| compound | space group | system | functional | remark | result | experiment |
|---|---|---|---|---|---|---|
| InPbTe2 | - | (110) thin film, ≈13-Å-thick layer, film plane {100} in the underlying cubic frame, outermost Pb exchanged for Sr | PBEsol | - | ⟨d_NN⟩ 3.087 Å; thickness excluding van der Waals radii 9.964 Å; substituent–host NN distance in the slab 3.155 Å | - |
| NbAs | I41md | (100) surface, 8.6 Å film | HSE06 | - | work function 4.81 eV | - |
| K2TiF6 | P-3m1 | - | PBE | - | C44 8.17 GPa; ν (Hill average) 0.305; polycrystalline P-wave velocity 3.927 km s⁻¹; transverse sound velocity v_t of the polycrystalline aggregate 2.079 km s⁻¹; Debye temperature from elastic constants 277.3 K | - |
| MnP-type PdSi | Pnma | - | PBEsol | - | formation energy -0.62 eV/atom | formation enthalpy -57.8 kJ/mol |
| Pd2GeSi | P21 | (100) surface, 14.8 Å film | PBEsol | - | DOS within ~0.2 eV of E_F 0.354 states/eV per atom | - |
| Ga3PAs2 | P3m1 | neutral As vacancy (site 2 of 2), 24-atom cell | PW91 | doubtful: the moment doesn't fit the electron count, so bands are partly filled on this k-mesh | cell spin magnetic moment 0.550 μ_B; maximum spin magnetic moment on a single atom 0.101 μ_B | - |
| S2Se2SnZr | P2/m | nanosheet, layer number N = 1 | LDA | doubtful | DOS within ~0.2 eV of E_F 0.168 states/eV per atom | - |
| MnNbO4 | I-4m2 | (100) surface, 5.9 Å film | PBE | doubtful | maximum spin magnetic moment on a single atom 3.272 μ_B | - |
| BiNaSeTe | R3m | (11-20)-oriented surface, film thickness 6.5 Å | HSE06 | - | calculated lowest direct bandgap 1.229 eV | - |
| Br3N3PdTa2 | Cm | - | PBE+D3(BJ) | - | mean interlayer spacing ⟨d⟩ 5.759 Å | - |
| GeO6Si2 | C2 | N at the O position (site 3 of 3), with 4.17% nitrogen | r2SCAN+D3(BJ) | - | cell spin magnetic moment 1 μ_B; maximum spin magnetic moment on a single atom 0.577 μ_B | - |
| HfSTe | P3m1 | Bi substituting for Te, 1 in 9 | optB88-vdW | doubtful: it includes the strain energy of another functional's geometry | substitution energy E_sub 1.62 eV | - |
| S2Sb4SeTe3 | Cm | - | SevenNet-l3i5 (machine-learned potential) | - | compression modulus 11 GPa | - |
| HfNb2W2Zr | Pmma | - | MACE-MPA-0 (machine-learned potential) | - | volume per atom 19.3 Å3/atom | - |
| φ-AgIn2 | - | neutral In-on-Ag antisite, 24-atom supercell, Ag-rich conditions | r2SCAN | doubtful: it includes the strain energy of another functional's geometry | ΔE_f 0.19 eV | - |
| WMoTe4 | Pmn21 | - | PBE+D3(BJ) | - | volume per atom 24.5 Å3/atom | - |
| diamond cubic Si | Fd-3m | (111) surface, 15.7 Å film, hydrogen-capped | LDA | - | E_surf with the bulk solid and H2 molecules as reference states 0.053 J m⁻² | - |
| HMoV | Cm | - | PBE | - | formation energy -0.10 eV/atom | - |
| AgCoCu3 | Imm2 | (0 1 0)-oriented surface, film thickness 3.7 Å | PBE | - | spin polarisation of the electronic states near the Fermi level -64.48 %; maximum spin magnetic moment on a single atom 1.893 μ_B | - |
| FeAs2 | Pnnm | (010) surface, 8.8 Å film | LDA | doubtful | ⟨d_NN⟩ 2.274 Å; extent of the slab's atomic coordinates along the surface normal 7.647 Å; smallest interatomic separation 2.209 Å | - |
| AsNb6P5 | C2 | - | r2SCAN | - | lattice parameter a 4.746 Å; length of lattice vector b 11.55 Å; c lattice constant 7.493 Å | - |
| 2H-CSi | - | (10-10)-oriented surface, film thickness: 5.4 Å, termination: H | PBE | - | electron affinity χ 1.62 eV | - |
| AuBr | P42/ncm | sheet, 4 layers | MS2 | - | conduction-band effective mass 0.68 m_0 | - |
| Al4CuPt3 | R3 | - | PBE | - | formation energy -0.85 eV/atom | - |
| Ni | Fm-3m | (110) surface, 3.7 Å film | PBEsol | - | work function 4.57 eV | work function 5.04 eV (fcc, single crystal, (110) face, photoemission) |
| Al2CFe6 | P4/mmm | - | PBEsol | - | lattice parameter a 3.748 Å; c lattice constant 6.886 Å | - |
| rhombohedral In2O3 | - | - | PBE | - | volume per atom 13.2 Å3/atom | volume 12.61 Å³/atom (diffraction) |
| C4HfNbTa2 | Cmmm | neutral Ta-on-Nb antisite, periodic cell with 32 atoms | revPBE | - | DOS within ~0.4 eV of E_F 0.297 states/eV per atom | - |
| SSb2Te2 | R3m | - | RPBE+D3 | - | calculated max. energy gap near E_F 0.465 eV; calculated energy separation between the highest filled and lowest empty states 0.465 eV | - |
| HfO8TiZr2 | I-4 | neutral Hf-on-Zr antisite (8-fold site), periodic cell with 24 atoms | HSEsol | - | calculated max. energy gap near E_F 4.982 eV; calculated energy separation between the highest filled and lowest empty states 4.982 eV | - |
| IrO2 | P42/mnm | neutral Ir vacancy, 24-atom cell, Ir-rich | LDA | doubtful: it includes the strain energy of another functional's geometry | ΔE_f 3.76 eV | - |
| F4GaK | I-4m2 | (1 0 0)-oriented surface, film thickness 14.9 Å | LAK | doubtful: it includes the strain energy of another functional's geometry | surface energy per unit area 0.14 J m⁻² | - |